DFT results

B3LYP predicts that NaBaP3O9 (P212121) has a computed band gap of 7.51 eV.
r2SCAN0 predicts that hcp Tm (P63/mmc) (remark: perhaps far from converged in the k-mesh) has an elastic constant C33 of 121 GPa, an elastic constant C44 of 39.7 GPa and an elastic constant C66 of 35.7 GPa. In the lab, it shows a C33 of 81.5 GPa (ultrasonic velocities at room temperature) and a C44 of 28.2 GPa (ultrasonic velocities at room temperature).
revTPSS predicts that Ba3P3O10Cl (Pca2_1, orthorhombic) has a lattice constant a of 14.304 Å, a lattice constant b of 5.609 Å and a lattice constant c of 14.261 Å. Experimentally, it has a = 14.277, b = 5.597, c = 14.159 Å (293 K, diffraction, on the paper's own axes).
HSE06+D3 predicts that Heusler Fe2VSn has a volume of 13.5 Å³ per atom. Measurements on Fe2VSn (Fm-3m) find a volume of 13.23 Å³/atom (diffraction).
r2SCAN+D4 predicts that Co2Al5 (P6_3/mmc, hexagonal) has a lattice constant a of 7.587 Å and a lattice constant c of 7.495 Å. Measurements on it find a = 7.671, c = 7.608 Å (Co2Al5 type).
r2SCAN+rVV10 gives dysprosium orthovanadate (DyVO4) (I4_1/amd, tetragonal) a lattice constant a of 7.095 Å and a lattice constant c of 6.258 Å. Measurements on it find a = 7.143, c = 6.313 Å (diffraction).
PBEsol predicts that rock-salt TiN (Fm-3m) has a volume of 9.3 Å³ per atom. As measured, TiN (Fm-3m) has a volume of 9.49 Å³/atom (diffraction).
HSE06 gives C15 LaRh2 (Fd-3m, cubic) a lattice constant a of 7.622 Å. As measured, it has a = 7.64 Å (experimental value quoted from earlier work).
rev-vdW-DF2 gives chromium heminitride (Cr2N) (P-31m, trigonal) a formation energy of -0.50 eV per atom. When Cr2N (P-31m) is measured, the formation enthalpy is -114.22 kJ/mol (298 K).
r2SCAN+D3 gives terbium tetraboride (TbB4) (P4/mbm, tetragonal) a lattice constant a of 7.085 Å and a lattice constant c of 4.008 Å. In the lab, it shows a = 7.122, c = 4.032 Å (UB4 type).
PBE+U predicts that barium manganese trioxide (BaMnO3) (P6_3mc, hexagonal) has a spin moment of Mn of 2.65 μB. In experiments on BaMnO3 (hexagonal, P63/mmc), the ordered moment is 3 μB (for Mn, 1.8 K).
vdW-DF-cx gives pyrophanite (manganese metatitanate) (R-3, rhombohedral) a lattice constant a of 5.094 Å and a lattice constant c of 14.118 Å. Experimentally, it has a = 5.126 Å (ilmenite).
rev-vdW-DF2 predicts that spinel tricobalt tetraoxide has a bulk modulus of 215 GPa. As measured, it has a bulk modulus of 190 GPa.
DD-r2SCANH with spin-orbit coupling gives K3Cu3Th2S7 (Cmcm, orthorhombic) (at the r2SCAN geometry) a computed least direct gap of 2.82 eV. Experimentally, K3Cu3Th2S7 (Cmcm) has an optical gap of 2.49 eV (at an unstated temperature, by optical spectroscopy).
rev-vdW-DF2 predicts that filled skutterudite CeOs4P12 has an elastic constant C33 of 347 GPa, an elastic constant C44 of 118 GPa and an elastic constant C66 of 118 GPa.
r2SCAN+rVV10 gives MnP-type iridium monosilicide (Pnma, orthorhombic) a computed band gap of 0.00 eV.
PBE gives Ba3Tb2P4S16 (Pbcn, orthorhombic) a volume of 25.9 Å³ per atom. Experimentally, it has a volume of 24.74 Å³/atom (293 K, diffraction).
an optimally tuned hybrid gives titanium trisulphide (TiS3) (P2_1/m, monoclinic) (r2SCAN+rVV10 optimized structure) a computed band gap of 1.03 eV. In experiments on TiS3 (P21/m), the band gap is 1.07 eV (optical absorption).
r2SCAN0 gives AgI (F-43m) (remark: of the electrons alone, at long wavelengths) a refractive index of 2.02 and a birefringence of 0.000. In experiments on it, the refractive index is 2.2 (miersite, at 589 nm). In experiments on AgI (iodyrite, P63mc), the size of the birefringence is 0.01 (single crystal, at 589 nm).
rev-vdW-DF2, Reuss's bound, as under hydrostatic pressure predicts that α-SnSe (Pnma) has a bulk modulus of 29 GPa. As measured, SnSe (Pnma) has a bulk modulus of 31.1 GPa (alpha-SnSe, GeS type, orthorhombic Pnma, synchrotron powder XRD in DAC).
r2SCAN, corrected for spin-orbit coupling predicts that MgTa2O6 (P42/mnm) has a computed least direct gap of 3.44 eV. When it is measured, the band gap is 4.28 eV (absorption edge in optical transmission).
vdW-DF-cx gives molybdenum(V) fluoride (MoF5) (C2/m, monoclinic) a spin moment of Mo of 0.43 μB.
BLYP predicts that CuInTe2 (I-42d) has a longitudinal speed of sound of 3.30 km/s, a transverse speed of sound of 1.84 km/s and a Debye temperature of 187 K. In experiments on CuInTe2 (I-42d), the longitudinal speed of sound is 3.516 km/s (polycrystal, 295 K, ultrasonic pulse-echo), the transverse speed of sound is 1.853 km/s (polycrystal, 295 K, ultrasonic pulse-echo) and the Debye temperature is 197.5 K (polycrystal, from elastic constants, pulse-echo overlap sound velocities).
BLYP predicts that L12 ZrRh3 has a lattice constant a of 4.020 Å. As measured, it has a = 3.927 Å (diffraction).